Computed values

DFT-LDA gives CO2 in P42/mnm, tetragonal (at 4 GPa) (remark: without LO-TO splitting) a highest-frequency Γ mode without LO–TO splitting of 2391 1/cm. Experiment gives CO2 (alpha-CO2 (cubic), Pa-3) a highest zone-centre phonon of 2344 cm⁻¹ (film, 65 K, infrared transmission spectroscopy).

SevenNet-l3i5+D3(BJ) (machine-learned potential) predicts that HgBr2 in Cmc21, orthorhombic (at 4.5 GPa) (remark: without LO-TO splitting) has a highest-frequency Γ mode without LO–TO splitting of 170 1/cm.